Calculated properties

[BEEF-vdW] BaSr2Ag3O6 (C2/m): volume = 16.3 Å³ per atom
[r²SCAN+D3(BJ)] ScNaK₂F₆ (I4/m): volume = 14.7 Å³ per atom [expt.: ScNaK2F6 (Fm-3m): volume 15.20 Å³/atom (diffraction)]
[MACE-MPA-0 (machine-learned potential)] ZnPt₇Si₂ (I4/mmm): volume = 15.5 Å³ per atom
[rev-vdW-DF2] In₃AlSe₄ (Cm): volume = 28.6 Å³ per atom
[PBEsol] Cd₃Ni (Pm-3m): volume = 17.2 Å³ per atom
[r²SCAN] TiNiPt2Al2 (Pm): volume = 14.1 Å³ per atom
[SG4] Bi3As5Te6 (Pm): volume = 27.7 Å³ per atom
[SevenNet-l3i5 (machine-learned potential)] IrMnZrSi (F-43m): volume = 14.6 Å³ per atom
[HSE06+D3] In2Al5GaTe4S4 (Cm): volume = 27.3 Å³ per atom
[PET-OMat-S (machine-learned potential)] Ba₄Rb₃CsAs₂Sb₂ (I4mm): volume = 49.3 Å³ per atom
[PBEsol] Pd₅Co (Cmmm): volume = 14.0 Å³ per atom
[PBEsol] Ga₃InV (R-3m): volume = 20.1 Å³ per atom
[PET-OMat-S (machine-learned potential)] AlCrTaC (P-6m2): volume = 13.1 Å³ per atom
[PBEsol] NiFeGe₄ (Cmmm): volume = 16.6 Å³ per atom
[HSE06] Ba3La3AsP2Se3 (Cm): volume = 32.2 Å³ per atom
[HSE06] TiMgCu₂STe₃ (Cm): volume = 26.3 Å³ per atom
[MACE-MPA-0 (machine-learned potential)] Zn₄CaBaO₆ (C2/m): volume = 13.1 Å³ per atom
[SOGGA] Pd₈Si (I4/mmm): volume = 14.0 Å³ per atom
[r²SCAN] PdRh₂Ni₂ (Immm): volume = 12.9 Å³ per atom
[PET-OMat-S (machine-learned potential)] Ru₆WTi₄Ta (Imm2): volume = 14.9 Å³ per atom
[r²SCAN] OI-hafnium(IV) oxide: volume = 11.0 Å³ per atom [expt.: volume 11.04 Å³/atom (diffraction)]
[PET-OMat-S (machine-learned potential)] Ag2GeSTe2 (Cmc21): volume = 28.7 Å³ per atom
[optPBE-vdW] CrV₃ (P4/mmm): volume = 12.9 Å³ per atom
[PBEsol] Al₅PdCo₄ (P4/mmm): volume = 11.8 Å³ per atom
[r²SCAN+SOC] Sn₃In₃Ag₂ (C222): volume = 24.1 Å³ per atom
[r²SCAN] BiHf₂Sb₅ (Cm): volume = 25.4 Å³ per atom
[HSE06] SnZrO₄ (Pmma): volume = 12.4 Å³ per atom
[PET-OMAD-S (machine-learned potential)] Ge₂Si (P-3m1): volume = 21.8 Å³ per atom
[SevenNet-0 (machine-learned potential)] AuIrHf₄ (P4/mmm): volume = 19.7 Å³ per atom
[rVV10] InAg6Al (P4/mmm): volume = 18.4 Å³ per atom
[PBEsol] GaPt₈ (I4/mmm): volume = 14.9 Å³ per atom
[r²SCAN] SnZnP₂O₈ (C2/m): volume = 11.6 Å³ per atom